First-principles data

compound, space group, system, method, remark, result, experimental value
cubic Zr4Co4BiSb3, P-43m, "neutral Zr_Co defect, vs. pure elements, 24 atoms/cell", PET-OMat-S (machine-learned potential), -, formation energy 5.46 eV, -
rhombohedral SnSb2Te4, R-3m, "2D form, layer count 1", rVV10, -, ionization energy 5.11 eV, -
LaNiSi, I41md, "(110) surface, 7.3 Å film", DFT (r2SCAN), -, E_surf 1.20 J m-2, -
tetragonal FeCu3Co4Mn4Ni4, I4mm, -, DFT (PBE), -, volume 11.6 Å^3/atom, -
In3Sb, Pmm2, -, DFT (r2SCAN), -, electronic DOS in a window of about ±0.4 eV centered on the Fermi energy 0.396 states/eV per atom, -
hexagonal Ti2GaAs3, P-6m2, "neutral V_Ti defect, 24-site supercell", DFT (PBEsol), -, electronic DOS in a window of about ±0.4 eV centered on the Fermi energy 0.517 states/eV per atom, -
MnCoNi6, P4/mmm, "neutral Mn vacancy, 32-atom cell, from the pure elements", DFT (PBE), -, formation energy 1.83 eV, -
dhcp Al, P63/mmc, "(0001) surface, 4.7 Å film", PET-OMat-S (machine-learned potential), -, E_surf 0.74 J m-2, "Al (Fm-3m): mean surface energy = 1.14 J/m² (at 23-32% of melting temperature, possibly oxidized surface, void annealing)"
cubic iridium oxide, Pa-3, "(001)-oriented surface, 7.3 Å thin film", DFT (r2SCAN), -, E_surf 2.14 J m-2, -
monoclinic Sc2Sb2S3Te3, Cm, "2D form, 2-layer", PBE+D3(BJ), doubtful, electron affinity χ 4.19 eV, -
PtSeTe, P3m1, "neutral Te-on-Se antisite, 27-atom cell, from the pure elements", vdW-DF-C09, doubtful: it includes the strain energy of another functional's geometry, formation energy 0.34 eV, -
orthorhombic Li2PdO2, Immm, -, DFT (r2SCAN), -, volume 10.3 Å^3/atom, volume = 10.41 Å³/atom (diffraction)